Calculated properties

Crystal	Symmetry	Functional	Average volume per atom [Å^3/atom]	expt.
Ca₃Ni₅In	Imma, #74	r2SCAN	16.6	-
TiTcP	P6̄2m, #189	PBE	13.9	-
NaAl(CO₃)₂	R3̄, #148	r2SCAN	9.7	-
ilmenite-type CdGeO₃	-	HSE06	11.3	CdGeO3 (C2/c): volume 12.98 Å³/atom (diffraction)
Al₂H₃F₃	R3̄, #148	r2SCAN	9.7	-
Fe₂PbAs₂	Pm, #6	r2SCAN	20.1	-
Ge₂TeS₃	C2, #5	r2SCAN+rVV10	26.5	-
Ag3Mo2O8	P-1	r2SCAN	13.3	-